Formula & Space group & Case & Method & Formation energy per atom [eV per atom] & measured \\
\hline
KNbO3 & Pm-3m & - & r²SCANh & -2.8 & KNbO3 (orthorhombic perovskite, Amm2): formation enthalpy = -1336 kJ/mol (powder, 298 K, oxide melt solution calorimetry with thermochemical cycle) \\
Cu2ZnGeTe2S2 & P1 & - & r2SCAN meta-GGA & -0.4 & - \\
SrGaGe2 & P-3m1 & - & r2SCAN meta-GGA & -0.5 & - \\
LaB2C2 & P4/mbm & NSP calculation & r2SCAN meta-GGA & -0.5 & - \\
Tl2TeS3 & Pnma & - & r²SCAN+rVV10 & -0.3 & - \\
Mg2TiIr3 & P-3m1 & - & r2SCAN meta-GGA & -0.7 & - \\
Hf5Ge3C & P63/mcm & NSP calculation & r2SCAN meta-GGA & -0.9 & - \\
PtSe & P42/m & - & r²SCAN+rVV10 & -0.4 & - \\
BaCuF4 & I4/mcm & - & r2SCAN meta-GGA & -3.0 & - \\
PrNi2 & Fd-3m & - & r2SCAN meta-GGA & -0.2 & - \\
Fe7Co24Sn & Pm-3m & - & r2SCAN meta-GGA & 0.0 & - \\
LiAg7Au8F32 & I422 & - & PBE0 & -1.3 & - \\
Mg6Cu2In & Immm & - & DFT-LDA & -0.1 & - \\
Bi7TiV8O32 & P1 & - & r2SCAN meta-GGA & -2.2 & - \\
pyrochlore Ca2Nb2O7 & - & - & r2SCAN meta-GGA & -3.2 & Ca2Nb2O7 (P21): formation enthalpy = -3346 kJ/mol (298.15 K) \\
NdMnIrSi2 & I-4m2 & - & r2SCAN meta-GGA & -0.9 & - \\